Calculated properties

Ta8AlGaGe2 (space group P422), +1.2% biaxial strain in the (001) plane
functional: PET-OMAD-S (machine-learned potential)
atomic volume: 16.8 Å^3/atom

tetragonal Mo2RuRh3Si2 (space group I4mm, #107)
functional: MACE-MPA-0 (machine-learned potential)
atomic volume: 13.7 Å^3/atom

tetragonal CdHg2ZnTe4 (space group P-4m2, #115), (110) biaxial strain, ε = -2%
functional: GGA-PBEsol
atomic volume: 32.2 Å^3/atom

rhombohedral In4NPAs2 (space group R3m, #160)
functional: GFN1-xTB (tight binding)
atomic volume: 24.5 Å^3/atom

Sc2SiSe (space group C2/m)
functional: GGA-PBEsol
atomic volume: 19.8 Å^3/atom

hexagonal CrSe (space group P6_3/mmc, #194)
functional: HSE
remark: not the ground state
atomic volume: 19.3 Å^3/atom
measured: volume = 17.69 Å³/atom (diffraction)

hexagonal TiSe (space group P-6m2, #187)
functional: r2SCAN+rVV10
atomic volume: 17.0 Å^3/atom
measured: TiSe (P63/mmc): volume = 17.06 Å³/atom (diffraction)

Sn4HgSeTe4 (space group R3m)
functional: r²SCAN
atomic volume: 30.6 Å^3/atom

trigonal Si2CGe (space group P3m1, #156)
functional: AM05
atomic volume: 15.0 Å^3/atom

tetragonal SrCaZn2Cl8 (space group I-4, #82)
functional: r²SCAN
atomic volume: 24.4 Å^3/atom

β-Pt2Si
functional: HISS
atomic volume: 14.2 Å^3/atom
measured: Pt2Si (I4/mmm): volume = 15.49 Å³/atom (diffraction)

chalcopyrite CdGeP2 (space group I-42d, #122), (001) biaxial strain, ε = +0.5%
functional: SCAN+rVV10
atomic volume: 22.3 Å^3/atom
measured: unstrained CdGeP2 (I-42d): volume = 22.15 Å³/atom (diffraction)

orthorhombic HgSnSe (space group Cmme, #67), (001) biaxial strain, ε = +2%
functional: rVV10
atomic volume: 29.5 Å^3/atom

LaRhPdAu (space group Pmmm)
functional: LDA
atomic volume: 17.9 Å^3/atom

rhombohedral AlB4P3As2 (space group R3m, #160), P = 6 GPa
functional: r²SCAN
atomic volume: 13.5 Å^3/atom

Ba2Sr2SSe3 (space group Pmmm)
functional: rMS-RPBEl
atomic volume: 34.2 Å^3/atom